Pd-Au-Cu-Sn compound Pd₂AuCuSn₄ (P312, No. 149); HSE06 (remark: doubtful: it includes the strain energy of another functional's geometry); formation enthalpy -0.4 eV/atom
Sc₄Sb₂GeP (P3̄m1, No. 164); MACE-MPA-0 (machine-learned potential) (remark: without LO-TO splitting); ω_max(Γ) 297 cm^-1
Cd₂SnS₂Se (I4mm, No. 107), (110) in-plane biaxial strain of -0.75%; PBEsol; volume per atom 22 A^3/atom
zinc-blende BeS, (111) in-plane biaxial strain of -0.75%; PBEsol; conduction-band effective mass 0.35 mₑ
scandium manganese bromide (ScMnBr₅) (C2/c, No. 15); r²SCAN; magnetic moment per atom 0.7 Bohr magnetons per atom
titanium platinum sulfide (TiPtS₄) (P3̄m1, No. 164); r²SCAN+rVV10; volume per atom 19 A^3/atom
anatase TiO₂ (I4₁/amd, No. 141); r²SCAN+D3(BJ); volume per atom 11 A^3/atom [observed: volume 11.36 Å³/atom (diffraction)]
Ag₃AsO₄ (R3c, No. 161), +0.5% axial strain in the [112̄0] direction; GW (G₀W₀@HSE06); theoretical bandgap 1.8 eV [observed: unstrained Ag3AsO4 (P-43n): band gap 1.55 eV (powder, diffuse reflectance)]
CH₄N₂Se (P2₁2₁2, No. 18), external pressure of 3 GPa; r²SCAN+D3(BJ); theoretical bandgap 2.5 eV
AuSn4 (I41/a); PET-MAD-S 1.6 (machine-learned potential); volume per atom 26 A^3/atom [observed: AuSn4 (Aea2): volume 24.84 Å³/atom (diffraction)]
lanthanum nickel manganese silicide (La₂Ni₃MnSi₄) (P4̄m2, No. 115); AM05; magnetic moment per atom 0.2 Bohr magnetons per atom
TaMo6 (I4/mmm); EAM (force field) (remark: without LO-TO splitting); ω_max(Γ) 241 cm^-1
Ni-Cu-In compound Ni₂CuIn₅ (Imm2, No. 44), external pressure of 12 GPa; r²SCAN; theoretical bandgap 0.0 eV
Ni-Ag-Cu compound Ni₃Ag₂Cu₂ (C2/m, No. 12), lattice fixed to that of Pd₃Ag₂Cu₂; r²SCAN; magnetic moment per atom 0.3 Bohr magnetons per atom
Al₃B₃N₃SbP₂ (P31m, No. 157); TASK; lowest photon energy hν with α ≥ 10 μm⁻¹ 3.265 eV; reflectance R at λ = 589 nm 23.36 %; n(589 nm) 2.869; absorption index k at 589 nm 0.070; n(193 nm) 2.330; absorption index k at 193 nm 1.554
Li7TaO6 (R3), +1% biaxial strain in the (10-10) plane, other dimensions held; r²SCAN-L; directional harmonic mean hole mass ⟨1/m_h*⟩⁻¹ 1.287 mₑ
palladium nickel germanide (PdNiGe₂) (P4mm, No. 99); PBEsol; formation enthalpy -0.3 eV/atom
lithium palladium bromide (Li₂PdBr₆) (R3̄, No. 148); rev-vdW-DF2; theoretical bandgap 1.0 eV
TaSi3C4 (R3m); PBEsol; volume per atom 11 A^3/atom
rhenium vanadium sulfide (ReVS₄) (R3m, No. 160); rev-vdW-DF2; electronic density of states near the Fermi level (within about 0.2 eV) 0.871 states/eV per atom
HfBaAs₂O₈ (P3̄m1, No. 164), lattice fixed to that of BaHfP₂O₈; r²SCAN; conduction-band effective mass 0.50 mₑ
ZrTl2 (I41/amd); PET-OMat-S (machine-learned potential); volume per atom 24 A^3/atom
lead zinc sulfide (Pb₃Zn₂S₅) (R3m, No. 160); HSE06; theoretical bandgap 1.5 eV
Co-Ni-Cd compound CoNi₂Cd (P4/mmm, No. 123); PBEsol+SOC; electronic density of states near the Fermi level (within about 0.2 eV) 0.979 states/eV per atom; largest local magnetic moment (spin contribution) 1.769 μ_B; largest orbital moment magnitude on any atom 0.083 μ_B
Cu3AsS4 (Pmm2); PBEsol (remark: doubtful: it relaxed to a cell whose proportions differ from the given one's by over 8%); electronic density of states near the Fermi level (within about 0.4 eV) 0.497 states/eV per atom; ΔE relative to the I4̄2m configuration 70.15 meV per atom
Sn₂TaSe₄Te₂ (P3m1, No. 156); r²SCAN+D3(BJ); formation enthalpy -0.2 eV/atom
RbGeBi (P6₃mc, No. 186), [11̄00]–[0001] shear strain: +3.6%; r²SCAN; energy difference ΔE with respect to the unstrained lattice 2.054 meV per atom; shearing stress (τ) 0.499 GPa
hafnium indium gallium nitride (Hf₆InGaN) (F4̄3m, No. 216); r²SCAN; formation enthalpy -0.6 eV/atom
CoMnS3 (P21/m); PBEsol+DMFT; largest screened d-shell local moment in the paramagnetic phase 2.399 μ_B; largest instantaneous d-electron local moment 2.838 μ_B
BaLaMn2S5 (P4/mmm), at 8 GPa; PBEsol; electronic density of states near the Fermi level (within about 0.2 eV) 0.367 states/eV per atom; near-E_F spin polarization -14.59 %; largest local magnetic moment (spin contribution) 2.874 μ_B; MAE (positive for easy axis) -0.018 meV per atom; MAE per unit volume (positive for easy-axis anisotropy) -0.157 MJ/m³; m_L (most magnetic element) 0.011 μ_B
TiCr2 (Fd-3m), at 16 GPa; r²SCAN-L; electronic density of states near the Fermi level (within about 0.2 eV) 0.521 states/eV per atom
ordered Mg₀.₅Cd₀.₅CN₂ (R3̄m, No. 166); r²SCAN; incompressibility 102 GPa